compound & space group & system & theory & remark & result & measured \\
\hline
L12 TiAl$_{3}$ & Pm$\bar{3}$m & - & GGA-PBEsol & - & DOS within ~0.2 eV of E$_{F}$ 0.600 states/eV per atom; avg. Fermi velocity v$_{F}$ 5.049 10⁵ m/s; isotropic shear modulus μ (Hill approximation) 74.62 GPa; Young's modulus (Voigt–Reuss–Hill average) 183.2 GPa; C11 196.4 GPa; C12 69.81 GPa & TiAl3 (tI8, I4/mmm): shear modulus 93 GPa (polycrystal, average of single-crystal constants); TiAl3 (I4/mmm): Young's modulus 220 GPa (nanoindentation) \\
CaAuBi & P6$_{3}$/mmc & - & SCAN & - & mean atomic volume 26.7 Å³/atom & CaAuBi (F-43m): volume 26.80 Å³/atom (diffraction) \\
ZrNiGe2 & P4/nmm & - & r²SCAN & - & ΔH$_{f}$ -0.60 eV per atom & - \\
MnCo$_{3}$Ga$_{2}$ & P$\bar{3}$m1 & at 3 GPa & r²SCAN & - & mean atomic volume 11.4 Å³/atom & - \\
Sn4SSe3 & C2/m & -0.8% uniaxial strain along [001] & LDA & - & strain energy 0.310 meV per atom; uniaxial stress (tension positive) -0.491 GPa & - \\
NpP & Fm$\bar{3}$m & - & PBEsol+SOC & - & magnetic moment per atom 1.48 μ_B/atom & - \\
Si$_{5}$Se$_{6}$ & C2/m & - & MACE-MPA-0 (machine-learned potential) & without LO-TO splitting & highest Γ-point phonon frequency 284 1/cm & - \\
Ag$_{8}$Ni & I4/mmm & - & vdW-DF-cx & - & DOS within ~0.2 eV of E$_{F}$ 0.341 states/eV per atom & - \\
La2RhNiB2N2 & P-4m2 & - & r²SCAN & - & bulk modulus 168 GPa & - \\
Mn2GaAl & P4/mmm & - & MACE-MPA-0 (machine-learned potential) & - & C11 74.80 GPa; C12 118.9 GPa; C13 104.1 GPa; C33 207.4 GPa; C44 85.51 GPa & - \\
urea phase IV (CH$_{4}$N$_{2}$O) & - & - & HSE06+D3(BJ) & - & calculated energy band gap 6.82 eV & - \\
Zn3S2Se & P63mc & at 8 GPa & GGA-PBEsol & without LO-TO splitting & highest Γ-point phonon frequency 378 1/cm & - \\
InGa$_{3}$Te$_{2}$Se$_{2}$ & Cm & -2% uniaxial strain along [010] & rev-vdW-DF2 & - & mean atomic volume 28.9 Å³/atom & - \\
Cd2Si2Sb3P & C2 & - & HSE06 & - & calculated energy band gap 1.12 eV & - \\
Hf$_{4}$FeCu$_{3}$ & Pmmm & - & OFR2 & doubtful: it includes the strain energy of another functional's geometry & ΔH$_{f}$ -0.16 eV per atom & - \\
Sc$_{3}$BiN$_{2}$ & P6$_{3}$/mmc & - & GGA-PBEsol & - & calculated energy band gap 0.00 eV & - \\